DFT results

According to PBEsol+D3(BJ), the neutral V_Hg defect (site 1 of 4) in Be1 Hg2 Te3 [P3m1] (36-atom cell) has a largest single-site spin moment (m_max) of 0.000 μB.

According to TASK, Ba1 F6 Mn1 Zn1 [P312] has a largest single-site spin moment (m_max) of 4.698 μB.

According to AM05, Ba1 F6 Os1 (11-20) [R-3] (7.5 Å film) has a largest single-site spin moment (m_max) of 1.424 μB.

At the r2SCAN meta-GGA level, Br5 Ni1 Rb2 (100) [I4mm] (18.6 Å film) shows a largest single-site spin moment (m_max) of 0.942 μB.

At the r2SCAN meta-GGA level, Ba2 La1 O6 Ru1 [P-1] (remark: not the ground state; doubtful: differences from other cells or methods may come from unequal k-meshes, smearings or other settings) shows a largest single-site spin moment (m_max) of 1.820 μB. Experiment gives it an ordered moment of 1.96 μB (powder, for Ru, neutron diffraction).

According to r2SCAN+rVV10, Mg1 O4 V2 [I4_1/amd] has a largest single-site spin moment (m_max) of 1.557 μB. Measurements on it find an ordered moment of 0.7 μB (for V, neutron diffraction).

At the HSE03 level, cotunnite-type EuCl2 (010) (8.8 Å film) shows a largest single-site spin moment (m_max) of 6.931 μB.

According to r2SCAN meta-GGA, Cr5 Cs1 Se8 [C2/m] has a largest single-site spin moment (m_max) of 3.198 μB.